Calculated properties

We ran GGA-PBEsol on Y2Pt10Al3Ga [Amm2] and found that its ΔHf is -1.02 eV per atom.
We ran HSE on NaLiGeTeO6 [R3] and found that its V/N is 11.8 Å3/atom.
When GeCO4 [I-4] is calculated with vdW-DF2, the bulk modulus B0 is 61 GPa.
We ran PET-OMat-S (machine-learned potential) on Mg2SnO4 [C2/m] and found that its V/N is 12.1 Å3/atom.
When Ti2Co3Ni2Al3 [P4mm] is calculated with r²SCAN, the mean density of states in a window of roughly ±0.2 eV centred on EF is 0.582 states/eV per atom, the spin polarization around the Fermi energy is 14.62 % and the largest on-site spin moment is 1.235 μ_B.
When LaZrAgN [Cmcm] (-1% biaxial strain in the (100) plane) is calculated with r²SCAN-L, the mean density of states in a window of roughly ±0.2 eV centred on EF is 0.606 states/eV per atom.
We ran GGA-PBEsol on Ga3AlBN5 [R3m] and found that its CBM effective mass is 0.26 m0.
When Ba2CuFeO3S [P4/nmm] (-2.4% biaxial strain in the (100) plane) is calculated with r²SCAN, the magnetization M is 0.61 μB per atom.
We ran MACE-MPA-0 (machine-learned potential) on Au3Cu [I4/mmm] and found that its ΔHf is -0.01 eV per atom. Experimentally, Au3Cu (phase not stated) has a formation enthalpy of -16.1 kJ/mol (298 K).
We ran HSE on FeGa4 [P4/mmm] (remark: doubtful) and found that its ΔHf is 0.03 eV per atom.
When CaCoC [P4/nmm] is calculated with PET-OMat-S (machine-learned potential), the elastic stiffness coefficient c44 is 28.32 GPa, the Poisson's ratio (Hill) is 0.213, the polycrystalline longitudinal sound velocity is 5.886 km s⁻¹, the vt (polycrystal) is 3.555 km s⁻¹ and the Debye temperature derived from elastic moduli is 466.8 K.
We ran r²SCAN on Ni2PtMn [Pmmm] (remark: doubtful) and found that its mean density of states in a window of roughly ±0.4 eV centred on EF is 1.043 states/eV per atom and its largest on-site spin moment is 3.806 μ_B.
We ran MACE-MPA-0 (machine-learned potential) on SnGe4Se5 [C2/m] (+0.5% uniaxial strain along [100]) and found that its V/N is 23.6 Å3/atom.
When HfSiO4 [P-4m2] is calculated with r²SCAN, the V/N is 10.1 Å3/atom. Experiment gives HfSiO4 (I41/amd) a volume of 10.73 Å³/atom (diffraction).
We ran r²SCAN on Ge4Si7C [P3m1] (+1.5% biaxial strain in the (0001) plane) and found that its lattice constant a is 3.847 Å, its lattice constant c is 18.55 Å, its density ρ is 3.487 g/cm³, its mean NN distance is 2.296 Å, its minimum distance from C to its nearest neighbors is 2.014 Å and its distance from carbon to the furthest atom in its first coordination sphere is 2.287 Å.
When SrCa2As2 [P-3m1] is calculated with GGA-PBEsol, the elastic stiffness coefficient c13 is 28.67 GPa, the elastic stiffness coefficient c33 is 44.15 GPa, the elastic stiffness coefficient c44 is 32.47 GPa, the Poisson's ratio (Hill) is 0.268, the polycrystalline longitudinal sound velocity is 4.384 km s⁻¹ and the vt (polycrystal) is 2.469 km s⁻¹.
We ran HISS on Ti2Se3 [R-3m] (+1% uniaxial strain along [11-20]) and found that its mean density of states in a window of roughly ±0.2 eV centred on EF is 0.407 states/eV per atom.
When KNiSbBr2Cl4 [C2] is calculated with GGA-PBEsol, the V/N is 29.4 Å3/atom.
When MoP [P63/mmc] is calculated with HSE, the mean density of states in a window of roughly ±0.4 eV centred on EF is 0.337 states/eV per atom, the GH is 168.7 GPa, the polycrystalline Young's modulus (Hill) is 411.9 GPa, the Poisson's ratio (Hill) is 0.221, the polycrystalline longitudinal sound velocity is 7.939 km s⁻¹ and the vt (polycrystal) is 4.752 km s⁻¹.
We ran AM05 on VRuCoCd [P4mm] (remark: doubtful) and found that its mean Fermi speed is 2.355 10⁵ m/s.
We ran HSE on Ca2RhZnO6 [C2/m] (at 10 GPa) and found that its largest on-site spin moment is 1.585 μ_B.
We ran r²SCAN on In4Al3N2Sb5 [R3m] and found that its ΔHf is 0.04 eV per atom.
When CsNaInBi [R3m] is calculated with GGA-PBEsol, the ΔHf is -0.24 eV per atom.
We ran AM05 on Pb2AgCuS2F2 [P-4m2] and found that its CBM effective mass is 0.86 m0.
When BaRhIrSn2 [I-4m2] is calculated with HSE, the bulk modulus B0 is 71 GPa.
When CoIn2 [Fddd] (-0.75% uniaxial strain along [001]) is calculated with r²SCAN, the E(ε) − E(0) is 0.507 meV atom⁻¹ and the uniaxial stress σ (positive in tension) is -1.141 GPa.
We ran r²SCAN on Hf2CS MAX phase [P63/mmc] (-3% biaxial strain in the (0001) plane) and found that its lattice constant a is 3.272 Å, its lattice constant c is 12.23 Å, its density ρ is 11.74 g/cm³, its mean NN distance is 2.348 Å, its minimum distance from C to its nearest neighbors is 2.254 Å and its distance from carbon to the furthest atom in its first coordination sphere is 2.254 Å. In experiments on unstrained Hf2CS (P63/mmc), a = 3.369, c = 12.017 Å (powder XRD).
When Ca2BiSbO6 [R-3] is calculated with HSE06+BSE, the median photon energy hν for optical transitions is 6.700 eV.
When Sb4Se3 [R-3m] (+3% biaxial strain in the (0001) plane) is calculated with rev-vdW-DF2, the lattice constant a is 4.291 Å, the lattice constant c is 37.99 Å, the density ρ is 5.952 g/cm³, the mean NN distance is 2.915 Å, the minimum distance from Sb to its nearest neighbors is 2.875 Å and the distance from antimony to the furthest atom in its first coordination sphere is 3.038 Å.
We ran PET-OMAD-S (machine-learned potential) on Sr2PtAuIn12 [I4/mmm] and found that its elastic stiffness coefficient c44 is 16.11 GPa, its Poisson's ratio (Hill) is 0.355, its polycrystalline longitudinal sound velocity is 3.016 km s⁻¹, its vt (polycrystal) is 1.431 km s⁻¹ and its Debye temperature derived from elastic moduli is 162.0 K.
When GaAl4As5 [I-4m2] (+1% uniaxial strain along [110]) is calculated with HSE, the calculated band gap is 2.06 eV.
When rock-salt BaS (+1.6% biaxial strain in the (111) plane) is calculated with GGA-PBEsol, the E(ε) − E(0) is 3.423 meV atom⁻¹ and the average in-plane stress (tensile positive) is 1.107 GPa.